## rhombohedral SnGeSeTe (11-20) (R3m, rhombohedral), d_slab = 8.4 Å
r2SCAN+rVV10 results
ionisation energy: 4.8 eV

## wurtzite CdS (P63mc), (10-10) surface, 3.6 Å film
PBE+D3(BJ) results
ionisation energy: 5.8 eV
experiment: CdS (P63mc): ionisation energy = 7.26 eV (photoemission)

## Al2NP (P3m1), (11-20) surface, 7.0 Å film
r2SCAN+rVV10 results
ionisation energy: 5.5 eV

## monoclinic Zr2Hf3S10 (C2/m, monoclinic), sheet, 2-layer stack
PBE+D3(BJ) results
ionisation energy: 6.3 eV

## trigonal B2NP (11-20) (P3m1, trigonal), d_slab = 7.2 Å
PBE results
ionisation energy: 4.9 eV

## orthorhombic GeSc2SeTe3 (100) (Imm2, orthorhombic), d_slab = 8.6 Å
HSE06 results
ionisation energy: 4.8 eV

## trigonal Zr3HfS8 (P-3m1, trigonal), sheet, 1L nanosheet
HSE06@PBE results
ionisation energy: 6.9 eV

## cubic mercury telluride (110) (F-43m, cubic), d_slab = 11.7 Å
PBEsol results
ionisation energy: 5.0 eV
experiment: HgTe (F-43m): ionisation energy = 5.5 eV (photoelectric threshold)